DFT results

According to DFT-LDA, Sn at the Bi position (next to 6 S) in MnBi₂S₂Te₂ [R3m] (25% Sn doping) has a total spin moment m_s of the cell of 9.042 μB and a largest atomic spin magnetic moment of 4.542 μB.
According to PBE+D3, a freestanding sheet of Bi₃SbTe₆ [Pm] (2-layer-thick film) has a calculated band gap E_g of 0.45 eV.
At the PET-MAD-S 1.6 (machine-learned potential) level, a neutral Ga vacancy (site 2 of 4) in Ga₆SbBi₅ [Pmm2] (24-atom host supercell, chemical potentials taken from the elemental phases) shows a defect formation energy of 1.59 eV.
According to PBE0@PBE, WMoSSe₃ [Cm] has a calculated largest gap near E_F of 1.946 eV and a calculated electronic gap between occupied and empty levels of 1.946 eV.
According to HSE06 hybrid DFT, the (112̄0) facet of ordered Cd₀.₅Zn₀.₅Te [P3m1] (9.0 Å thick film) has an ionization energy of 5.92 eV.
According to DFT (PBE), a thin (110)-oriented layer of gallium antimonide (GaSb) (approx. thickness 11 Å, Bi instead of the outermost Sb) has a mean nearest-neighbour (NN) spacing of 2.687 angstrom, an out-of-plane distance between the outermost atoms of 9.550 angstrom and a distance from a substituted site to the nearest host atom in the film of 2.727 angstrom.
According to PBE+D3(BJ), SbVSe₄ [P2/m] has a DOS within ~0.2 eV of E_F of 0.589 states/eV per atom, a spin polarisation in the vicinity of the Fermi level of 43.00 % and a largest atomic spin magnetic moment of 0.786 μB.
At the DFT (PBEsol) level, the (010) facet of Ca₂AgZn intermetallic [Amm2] (6.1 Å thick film) shows a DOS within ~0.2 eV of E_F of 0.887 states/eV per atom.
According to PET-OMat-S (machine-learned potential), MnFePt intermetallic [P3m1] has an average volume per atom of 14.0 Å3/atom.
According to DFT (PBE), the (110) facet of Fe₂CoMn intermetallic [P4/mmm] (5.9 Å thick film) (remark: doubtful: it includes the strain energy of another functional's geometry) has a surface formation energy of 2.49 J/m^2.
At the SevenNet-l3i5 (machine-learned potential) level, a substitutional Ir atom in fcc nickel (1 in every 27 substituted) shows a substitution energy E_sub of 0.01 eV.
At the r2SCAN+D3(BJ) level, scheelite-type calcium selenate shows a calculated largest gap near E_F of 4.468 eV and a calculated electronic gap between occupied and empty levels of 4.468 eV.
At the DFT (PBEsol) level, Mn at the Co position in Fe₃Co intermetallic [P4/mmm] (12.5% Mn doping) shows a DOS within ~0.4 eV of E_F of 0.833 states/eV per atom, a spin polarisation in the vicinity of the Fermi level of 11.29 %, a total spin moment m_s of the cell of 69.74 μB and a largest atomic spin magnetic moment of 2.483 μB.
According to DFT (PBE), a neutral S vacancy (site 1 of 3) in Cd₆S₃SeTe₂ [P3m1] (36 atoms per supercell) has a calculated largest gap near E_F of 0.323 eV and a calculated electronic gap between occupied and empty levels of 0.323 eV.
According to DFT-LDA, a neutral P self-interstitial in sodium mercury phosphide (Na₄HgP₂) [R3̄m] (28 atoms per supercell) has a total spin moment m_s of the cell of 1 μB and a largest atomic spin magnetic moment of 0.396 μB.
According to PBEsol+D3(BJ), Sb at the Si position (site 2 of 2) in SnSi₂N₄ [P2₁/m] (1 in every 8 substituted) (remark: doubtful: it includes the strain energy of another functional's geometry) has a substitution energy E_sub of 6.20 eV.
At the DFT (PBE) level, the (100) facet of ordered Sn₀.₂₅Ge₀.₇₅ [Pmn2₁] (H-terminated 8.4 Å slab) shows a calculated E_g^dir of 1.179 eV.
At the r2SCAN+rVV10 level, a sheet of TaMoSe4 [Cm] (5 layers) shows a DOS within ~0.2 eV of E_F of 0.523 states/eV per atom.
At the DFT (PBE) level, orthorhombic lanthanum tantalate shows an average volume per atom of 14.0 Å3/atom. When it is measured, the volume is 13.61 Å³/atom (diffraction).
At the DFT (PBEsol) level, the (112̄0) facet of cadmium germanium nitride (CdGeN₂) [P3m1] (6.6 Å thick film) shows an ionization energy of 5.19 eV.
At the HSE06@PBE level, a freestanding sheet of Bi₂Te₂S [R3̄m] (2-layer-thick film) shows an ionization energy of 5.23 eV.
According to DFT (PBEsol), a neutral Ta vacancy (site 1 of 3) in TaNbC2 [P3] (36-atom cell, from the pure elements) has a defect formation energy of 6.75 eV.
At the PET-MAD-S 1.6 (machine-learned potential) level, ScAlPAs [Pmn2₁] shows an average volume per atom of 22.9 Å3/atom.
According to PBEsol+D3, a neutral Zn-on-Si antisite in ZnSiO3 [C2/m] (30-atom cell) has a calculated electronic gap between occupied and empty levels of 0.000 eV.
At the DFT (PBEsol) level, the (0001) facet of hcp yttrium (16.7 Å thick film) shows a mean nearest-neighbour (NN) spacing of 3.444 angstrom, a z_max − z_min of the slab's atomic positions of 13.88 angstrom and a shortest interatomic contact of 3.426 angstrom.
According to DFT-LDA, the (010) facet of Si₂CGe [Cm] (8.5 Å thick film) has a conduction band minimum below the vacuum level of 5.05 eV.
According to r2SCAN+D3(BJ), a freestanding sheet of Nb₂SeS₃Br₄ [Cm] (2-layer-thick film) has a conduction band minimum below the vacuum level of 4.22 eV.
According to PET-OMat-S (machine-learned potential), a neutral Hg vacancy in CdHgSSe [R3m] (28-atom host supercell, chemical potentials taken from the elemental phases) has a defect formation energy of 2.47 eV.
At the r2SCAN+rVV10 level, neutral Sb on the As site (site 1 of 2) in B₃As₂Sb [P3m1] (24-atom host supercell, chemical potentials taken from the elemental phases) (remark: doubtful: it includes the strain energy of another functional's geometry) shows a defect formation energy of 1.03 eV.
According to DFT (PBEsol), the (100) facet of rhodium nickel arsenide (RhNiAs) [P4/nmm] (5.3 Å thick film) has a work function Φ of 4.95 eV.
According to DFT (PBEsol), Bi at the Sr position in strontium zinc nitride (Sr₂ZnN₂) [I4/mmm] (1 in every 10 substituted) has a total spin moment m_s of the cell of 0.999 μB and a largest atomic spin magnetic moment of 0.198 μB.
At the DFT (PBEsol) level, ordered Sc₀.₈Al₀.₂N [I4/m] (remark: without LO-TO splitting) shows an ω_max(Γ) of 593 cm^-1.